Computed values

When Ni2AuIn [P4/mmm] is calculated with PBEsol, the elastic stiffness c13 is 148.2 GPa, the elastic stiffness c33 is 210.9 GPa, the elastic stiffness c44 is 98.78 GPa, the polycrystalline Poisson's ratio ν (Hill average) is 0.327, the polycrystalline longitudinal elastic wave velocity v_l is 4.567 km/s and the S-wave velocity of the polycrystalline material is 2.317 km/s. We ran PET-OMat-S (machine-learned potential) on Ta4Os [I4/m] and found that its atomic volume is 17.3 Å3/atom. We ran r2SCAN50 on C16H4Cl4N4 [P-1] and found that its computed energy band gap is 4.36 eV. We ran LDA on CaRhFeP2 [I-4m2] and found that its formation energy from the elements is -1.01 eV per atom. Measurements on unstrained RhSn2 (CoGe2 type) find a density of 9.39 g/cm³ (low-temperature form). When RhSn2 [Cmce] (+1% biaxial strain in the (010) plane) is calculated with r2SCAN, the lattice constant a is 12.43 Å, the lattice parameter b is 6.280 Å, the lattice parameter c is 6.381 Å, the crystal density is 9.076 g/cm³, the mean nearest-neighbour distance is 2.769 Å and the shortest bond length from Rh to its first coordination sphere is 2.766 Å. When Ti3NbFe [C2/m] (at 8 GPa) is calculated with OFR2, the DOS near E_F (about ±0.2 eV) is 0.968 states/eV per atom. Experiment gives unstrained AgGaO2 (Pna21) a band gap of 2.19 eV (powder). When AgGaO2 [Pna21] (+5.4% shear strain between [001] and [010]) is calculated with r2SCAN, the computed energy band gap is 0.60 eV. We ran HSE06+D3 on C6H6IN [P21/m] and found that its lattice constant a is 6.181 Å, its lattice parameter b is 6.743 Å, its lattice parameter c is 8.267 Å, its crystal density is 2.114 g/cm³, its mean nearest-neighbour distance is 1.214 Å and its β (conventional cell) is 92.90 deg. We ran HLE16 on ZnGaSbS [R3m] and found that its average electron effective mass is 0.14 m_e. We ran PET-MAD-S 1.6 (machine-learned potential) on Pb5Ge4Si7 [Pm] (+5.4% shear strain between [010] and [001]) and found that its energy relative to the unstrained structure is 2.862 meV per atom and its σ_shear is 0.640 GPa. When IrAgCu2Ga4 [P3m1] is calculated with r2SCAN, the atomic volume is 15.3 Å3/atom. We ran LDA on Sr2IrGe [R3m] and found that its bulk modulus K is 38 GPa. We ran HSE06@PBE on B6P [R-3m] and found that its computed minimum direct band gap is 3.476 eV. We ran BEEF-vdW on B11 TiAu [P4/nmm] (-2% biaxial strain in the (001) plane) and found that its DOS near E_F (about ±0.2 eV) is 0.517 states/eV per atom, its avg. Fermi velocity v_F is 4.153 10⁵ m/s and its avg. in-plane stress (+ = tension) is -2.524 GPa. When Na2H4InO4I [P4/nmm] is calculated with SevenNet-l3i5+D3(BJ) (machine-learned potential), the lowest ω_opt(Γ) (< 0 if imaginary) is 56.42 cm-1. We ran LDA on Pb3CdSe4 [P4/mmm] and found that its atomic volume is 26.0 Å3/atom. When Cu2ZnHfS4 [I-4] is calculated with HSE06, the computed energy band gap is 2.44 eV. When Ta3VNi2 [Fmm2] is calculated with HISS, the atomic volume is 14.7 Å3/atom. We ran r2SCAN on In2AlSb3 [I4/mmm] (-3% uniaxial strain along [110]) and found that its DOS near E_F (about ±0.2 eV) is 0.536 states/eV per atom, its energy relative to the unstrained structure is 8.685 meV per atom and its uniaxial stress σ (positive in tension) is -3.792 GPa. In experiments on Si (Fd-3m), the smallest direct gap is 3.4 eV (298 K, at Γ). We ran HSE06 on 2H-elemental silicon and found that its computed minimum direct band gap is 1.743 eV, its median of the energy distribution of optical transitions is 4.765 eV and its relative energy vs. the P43212 polymorph is -173.0 meV per atom. We ran HSE06 on MgScAl6 [P4/mmm] (+1% biaxial strain in the (001) plane, other dimensions held) and found that its DOS near E_F (about ±0.2 eV) is 0.312 states/eV per atom. We ran r2SCAN on Hf2In2C [R-3m] (-1.5% biaxial strain in the (0001) plane) and found that its lattice constant a is 3.280 Å, its lattice parameter c is 30.54 Å, its crystal density is 10.48 g/cm³, its mean nearest-neighbour distance is 2.473 Å, its shortest bond length from In to its first coordination sphere is 2.802 Å and its first-shell In bond distance (max.) is 3.280 Å. When MnP-type palladium monosilicide [Pnma] is calculated with PBEsol, the bulk modulus K is 171 GPa. When MgGaScSe2STe [P1] (on the lattice of MgGaAlSe2STe) is calculated with r2SCAN, the average electron effective mass is 0.61 m_e.